Simulation summary

PbHfO3 [P4mm] by rSCAN -> calculated minimum direct band gap 3.074 eV; vs experiment: PbHfO3 (perovskite, Pbam): band gap 3.4 eV (optical measurement)
ZnSiN2 [P3m1], +0.5% uniaxial strain along [0001] by WC -> average volume per atom 10.5 Å³/atom
Ge1 Pb1 V6 [P-6m2] by PBEsol -> heat of formation 0.04 eV per atom
Ge1 Rh3 [Pm-3m], keeping the Pd₃Ge lattice by PBE -> ⟨d_NN⟩ 2.780 angstrom, mean bond length between the Rh site and its 12 nearest neighbours 2.780 angstrom